Calculated properties

1. FeCoNi (Imm2): SevenNet-0 (machine-learned potential) Voigt–Reuss–Hill shear modulus 43.94 GPa, aggregate Young's modulus Y (VRH) 117.8 GPa [measured: FeCoNi (alloy, Fm-3m): shear modulus = 65 GPa (isotropic average from single-crystal sound velocities), Young's modulus = 174 GPa (isotropic average from single-crystal sound velocities)]
2. ordered Sn₀.₂₅Ge₀.₅₆₂₅Si₀.₁₈₇₅ (P3m1): GFN1-xTB (tight binding) Voigt–Reuss–Hill shear modulus 23.38 GPa, aggregate Young's modulus Y (VRH) 62.46 GPa, elastic stiffness constant C11 91.03 GPa, elastic stiffness constant C12 50.54 GPa, elastic stiffness constant C13 42.38 GPa, elastic stiffness constant C33 119.6 GPa